Formula; Symmetry; Case; Theory; Remark; Result; observed
LaB6; Pm-3m; +3% uniaxial strain along [001]; PBEsol; -; "basal-plane ρ_e-ph at 300 K 8.204 μΩ-cm; 300 K lattice-scattering resistivity along c 8.409 μΩ-cm; dimensionless electron–phonon coupling λ_el-ph 0.241; average distance an electron travels between collisions at 300 K 20.29 nm"; "unstrained LaB6 (Pm-3m): resistivity = 15 μΩ cm (300 K), electron–phonon coupling constant = 0.33 (by McMillan's formula, from superconducting transition temperature); unstrained LaB6 (simple cubic, CsCl-type, Pm-3m): resistivity = 15 μΩ cm (293 K)"
TiRu2Ga; P4/mmm, #123; on the lattice of TiRu2Al; PBEsol; -; "basal-plane ρ_e-ph at 300 K 15.97 μΩ-cm; 300 K lattice-scattering resistivity along c 9.763 μΩ-cm; dimensionless electron–phonon coupling λ_el-ph 0.299; average distance an electron travels between collisions at 300 K 8.881 nm"; -
fcc Pd; -; -1% biaxial strain in the (001) plane; PBEsol; -; "basal-plane ρ_e-ph at 300 K 8.191 μΩ-cm; 300 K lattice-scattering resistivity along c 8.004 μΩ-cm; dimensionless electron–phonon coupling λ_el-ph 0.348; average distance an electron travels between collisions at 300 K 7.515 nm"; "unstrained Pd (Fm-3m): resistivity = 10.8 μΩ cm (293 K); unstrained Pd (fcc, Fm-3m): resistivity = 10.8 μΩ cm (273 K)"
rock salt TiC; Fm-3m, #225; +2.4% biaxial strain in the (001) plane, other dimensions held; r2SCAN; -; "basal-plane ρ_e-ph at 300 K 15.76 μΩ-cm; 300 K lattice-scattering resistivity along c 13.94 μΩ-cm; dimensionless electron–phonon coupling λ_el-ph 0.234; average distance an electron travels between collisions at 300 K 18.09 nm"; "unstrained TiC (Fm-3m): resistivity = 68 μΩ cm (295 K, handbook value); unstrained TiC (NaCl type, Fm-3m): resistivity = 50 μΩ cm"
InTe; Fm-3m; -1% biaxial strain in the (111) plane; r2SCAN; -; "basal-plane ρ_e-ph at 300 K 23.84 μΩ-cm; 300 K lattice-scattering resistivity along c 22.94 μΩ-cm; dimensionless electron–phonon coupling λ_el-ph 0.774; average distance an electron travels between collisions at 300 K 5.475 nm"; unstrained InTe (cubic rocksalt, Fm-3m): electron–phonon coupling constant = 0.63 (by McMillan's formula, specific heat with McMillan formula)
bcc W; -; +1% biaxial strain in the (111) plane; r2SCAN; -; "basal-plane ρ_e-ph at 300 K 5.409 μΩ-cm; 300 K lattice-scattering resistivity along c 5.217 μΩ-cm; dimensionless electron–phonon coupling λ_el-ph 0.261; average distance an electron travels between collisions at 300 K 18.77 nm"; "unstrained W (Im-3m): resistivity = 5.5 μΩ cm (bulk value), electron–phonon coupling constant = 0.28 (by McMillan's formula); unstrained W (bcc, Im-3m): resistivity = 5.65 μΩ cm (293 K)"
hcp Zn; P63/mmc; -; PBEsol; -; "basal-plane ρ_e-ph at 300 K 5.951 μΩ-cm; 300 K lattice-scattering resistivity along c 7.314 μΩ-cm; dimensionless electron–phonon coupling λ_el-ph 0.472; average distance an electron travels between collisions at 300 K 15.41 nm"; resistivity = 5.8 μΩ cm (hexagonal, single crystal, in the basal plane), resistivity = 6 μΩ cm (along c, heading says room temperature, text says near 0 C), electron–phonon coupling constant = 0.38 (by McMillan's formula, from measured Tc with mu* = 0.13)
Li3In2; R-3m, #166; -; PBEsol; -; "basal-plane ρ_e-ph at 300 K 10.09 μΩ-cm; 300 K lattice-scattering resistivity along c 15.67 μΩ-cm; dimensionless electron–phonon coupling λ_el-ph 0.314; average distance an electron travels between collisions at 300 K 14.89 nm"; -
LaAl2Ge2; P-3m1, #164; -; PBEsol; -; "basal-plane ρ_e-ph at 300 K 15.80 μΩ-cm; 300 K lattice-scattering resistivity along c 85.65 μΩ-cm; dimensionless electron–phonon coupling λ_el-ph 0.339; average distance an electron travels between collisions at 300 K 8.276 nm"; -
CoTe; P6_3/mmc, #194; -; r2SCAN; -; "basal-plane ρ_e-ph at 300 K 20.80 μΩ-cm; 300 K lattice-scattering resistivity along c 20.46 μΩ-cm; dimensionless electron–phonon coupling λ_el-ph 0.368; average distance an electron travels between collisions at 300 K 6.298 nm"; -
4H-Au; -; -; r2SCAN; -; "basal-plane ρ_e-ph at 300 K 3.095 μΩ-cm; 300 K lattice-scattering resistivity along c 3.458 μΩ-cm; dimensionless electron–phonon coupling λ_el-ph 0.232; average distance an electron travels between collisions at 300 K 27.48 nm"; "Au (Fm-3m): electron–phonon coupling constant = 0.13 (femtosecond pump-probe reflectivity); Au (fcc, Fm-3m): resistivity = 2.35 μΩ cm (293 K), resistivity = 2.4 μΩ cm (293 K)"
hexagonal ReB2; P6_3/mmc, #194; -1% uniaxial strain along [0001]; r2SCAN; -; "basal-plane ρ_e-ph at 300 K 12.23 μΩ-cm; 300 K lattice-scattering resistivity along c 2.857 μΩ-cm; dimensionless electron–phonon coupling λ_el-ph 0.223; average distance an electron travels between collisions at 300 K 18.52 nm"; -
LaCu2; P6/mmm, #191; +1.6% uniaxial strain along [0001]; PBEsol; -; "basal-plane ρ_e-ph at 300 K 14.94 μΩ-cm; 300 K lattice-scattering resistivity along c 26.26 μΩ-cm; dimensionless electron–phonon coupling λ_el-ph 0.407; average distance an electron travels between collisions at 300 K 6.704 nm"; -
δ-Al3Ni2; P-3m1, #164; -; PBEsol; -; "basal-plane ρ_e-ph at 300 K 4.660 μΩ-cm; 300 K lattice-scattering resistivity along c 6.562 μΩ-cm; dimensionless electron–phonon coupling λ_el-ph 0.136; average distance an electron travels between collisions at 300 K 28.55 nm"; -
LaRu2P2; I4/mmm; -; PBEsol; -; "basal-plane ρ_e-ph at 300 K 68.86 μΩ-cm; 300 K lattice-scattering resistivity along c 18.66 μΩ-cm; dimensionless electron–phonon coupling λ_el-ph 0.680; average distance an electron travels between collisions at 300 K 3.900 nm"; resistivity = 110 μΩ cm (in the basal plane, 300 K, as recorded in the Material Properties Open Database)
WTa2; P-3m1, #164; -; r2SCAN; -; "basal-plane ρ_e-ph at 300 K 13.23 μΩ-cm; 300 K lattice-scattering resistivity along c 14.24 μΩ-cm; dimensionless electron–phonon coupling λ_el-ph 0.613; average distance an electron travels between collisions at 300 K 5.762 nm"; -
AlB2-type TiB2; P6/mmm, #191; -; r2SCAN; -; "basal-plane ρ_e-ph at 300 K 6.396 μΩ-cm; 300 K lattice-scattering resistivity along c 8.075 μΩ-cm; dimensionless electron–phonon coupling λ_el-ph 0.126; average distance an electron travels between collisions at 300 K 37.44 nm"; resistivity = 9 μΩ cm (298 K), resistivity = 6.5 μΩ cm (single crystal, along c, 293 K)
NiCu3; P-6m2, #187; -; PBEsol; -; "basal-plane ρ_e-ph at 300 K 2.927 μΩ-cm; 300 K lattice-scattering resistivity along c 3.986 μΩ-cm; average distance an electron travels between collisions at 300 K 26.76 nm"; Cu0.75Ni0.25 (alloy, Fm-3m): resistivity = 30.6 μΩ cm (polycrystal, 293 K, annealed, nominal composition)
MoTiN2; P-6m2; on the lattice of HfTiN2; r2SCAN; doubtful; "basal-plane ρ_e-ph at 300 K 97.08 μΩ-cm; 300 K lattice-scattering resistivity along c 112.0 μΩ-cm; dimensionless electron–phonon coupling λ_el-ph 1.568; average distance an electron travels between collisions at 300 K 1.021 nm"; -
TaWSi; P3m1, #156; on the lattice of TaNbSi; PBEsol; -; "basal-plane ρ_e-ph at 300 K 36.02 μΩ-cm; 300 K lattice-scattering resistivity along c 36.82 μΩ-cm; dimensionless electron–phonon coupling λ_el-ph 1.035; average distance an electron travels between collisions at 300 K 3.141 nm"; -
Ru3Pt; P-6m2, #187; -; r2SCAN; -; "basal-plane ρ_e-ph at 300 K 9.448 μΩ-cm; 300 K lattice-scattering resistivity along c 17.53 μΩ-cm; dimensionless electron–phonon coupling λ_el-ph 0.423; average distance an electron travels between collisions at 300 K 6.358 nm"; -
ZrNbN; P3m1, #156; on the lattice of ZrWN; PBEsol; -; "basal-plane ρ_e-ph at 300 K 36.03 μΩ-cm; 300 K lattice-scattering resistivity along c 27.90 μΩ-cm; dimensionless electron–phonon coupling λ_el-ph 0.324; average distance an electron travels between collisions at 300 K 7.582 nm"; -
NbSiC2; P3m1, #156; -; PBEsol; doubtful; "basal-plane ρ_e-ph at 300 K 122.2 μΩ-cm; 300 K lattice-scattering resistivity along c 85.61 μΩ-cm; dimensionless electron–phonon coupling λ_el-ph 1.694; average distance an electron travels between collisions at 300 K 1.220 nm"; -
Nb2Si; P-3m1; -; PBEsol; -; "basal-plane ρ_e-ph at 300 K 15.34 μΩ-cm; 300 K lattice-scattering resistivity along c 21.02 μΩ-cm; dimensionless electron–phonon coupling λ_el-ph 0.493; average distance an electron travels between collisions at 300 K 7.151 nm"; -
NiSi2; Fm-3m, #225; -1.5% uniaxial strain along [001]; r2SCAN; -; "basal-plane ρ_e-ph at 300 K 11.27 μΩ-cm; 300 K lattice-scattering resistivity along c 12.12 μΩ-cm; dimensionless electron–phonon coupling λ_el-ph 0.269; average distance an electron travels between collisions at 300 K 14.14 nm"; unstrained NiSi2 (Fm-3m): resistivity = 50 μΩ cm (295 K), resistivity = 50 μΩ cm (approximate value, silicide formed at 750 C)
TiSb2; I4/mcm, #140; +1.5% biaxial strain in the (001) plane; PBEsol; doubtful; "basal-plane ρ_e-ph at 300 K 59.65 μΩ-cm; 300 K lattice-scattering resistivity along c 40.02 μΩ-cm; dimensionless electron–phonon coupling λ_el-ph 0.116; average distance an electron travels between collisions at 300 K 16.23 nm"; -
TiW3; P4/mmm, #123; -; r2SCAN; -; "basal-plane ρ_e-ph at 300 K 6.960 μΩ-cm; 300 K lattice-scattering resistivity along c 8.195 μΩ-cm; dimensionless electron–phonon coupling λ_el-ph 0.319; average distance an electron travels between collisions at 300 K 10.87 nm"; -
ZrTa2C3; I4/mmm, #139; -; PBEsol; -; "basal-plane ρ_e-ph at 300 K 21.05 μΩ-cm; 300 K lattice-scattering resistivity along c 15.95 μΩ-cm; dimensionless electron–phonon coupling λ_el-ph 0.687; average distance an electron travels between collisions at 300 K 5.024 nm"; -
C15 HfW2; Fd-3m, #227; +0.5% uniaxial strain along [111]; PBEsol; -; "basal-plane ρ_e-ph at 300 K 11.04 μΩ-cm; 300 K lattice-scattering resistivity along c 11.10 μΩ-cm; dimensionless electron–phonon coupling λ_el-ph 0.211; average distance an electron travels between collisions at 300 K 15.16 nm"; -
Mo; Im-3m; +1.6% biaxial strain in the (001) plane; r2SCAN; -; "basal-plane ρ_e-ph at 300 K 6.090 μΩ-cm; 300 K lattice-scattering resistivity along c 5.957 μΩ-cm; dimensionless electron–phonon coupling λ_el-ph 0.444; average distance an electron travels between collisions at 300 K 12.26 nm"; "unstrained Mo (Im-3m): resistivity = 5.2 μΩ cm (bulk); unstrained Mo (bcc, Im-3m): resistivity = 5.2 μΩ cm (273 K), electron–phonon coupling constant = 0.41"
ZrAg; P4/nmm, #129; on the lattice of TiAg; r2SCAN; -; "basal-plane ρ_e-ph at 300 K 11.95 μΩ-cm; average distance an electron travels between collisions at 300 K 12.22 nm"; -
CsCl-type IrAl; -; -1.5% biaxial strain in the (001) plane, other dimensions held; PBEsol; doubtful; "basal-plane ρ_e-ph at 300 K 3.471 μΩ-cm; 300 K lattice-scattering resistivity along c 3.588 μΩ-cm; dimensionless electron–phonon coupling λ_el-ph 0.114; average distance an electron travels between collisions at 300 K 113.4 nm"; -